Simulation summary

tetragonal NaAuSe (sodium gold selenide) (No. 129) / GGA-PBEsol / ρ: 7.250 g cm⁻³ / nearest-neighbor distance averaged over all atoms: 2.789 Å / unit-cell edge length a: 4.653 Å / c-axis lattice parameter: 6.326 Å / mean Au-site bond distance (CN = 4): 2.736 Å
β-MnO<sub>2</sub> / PET-OMat-S (machine-learned potential) (remark: not the ground state) / volume: 9.8 Å3/atom [measured: volume = 9.21 Å³/atom (diffraction)]
BaSrHf2O6 (Amm2) / GGA-PBEsol / electron effective mass: 0.57 m_e
HfSTe, sheet, +2.25% biaxial strain in its plane / GGA-PBEsol / energy difference ΔE with respect to the unstrained lattice: 9.058 meV per atom / mean in-plane stress (σ<sub>xx</sub> + σ<sub>yy</sub>)/2 (negative in compression): 1.936 N/m
monoclinic Ge<sub>2</sub>PdSi<sub>2</sub>Zr (No. 5) / GGA-PBEsol / mean Pd-site bond distance (CN = 10): 2.801 Å
Bi<sub>2</sub>Te<sub>3</sub> (bismuth telluride), sheet / HSE06@PBE / calculated bandgap: 1.44 eV
chalcopyrite AlCuS<sub>2</sub>, +3% uniaxial strain along [100] / GGA-PBE / electron effective mass: 0.20 m_e [measured: unstrained AlCuS2 (I-42d): electron mass = 0.12 m_e (single crystal, exciton reflectivity analysis)]
hexagonal W<sub>3</sub>ReTe<sub>8</sub> (tungsten rhenium telluride) (No. 187), at 4.5 GPa / rVV10 (remark: doubtful) / density of states N(E) averaged over approximately E<sub>F</sub> ± 0.4 eV: 0.288 states/eV per atom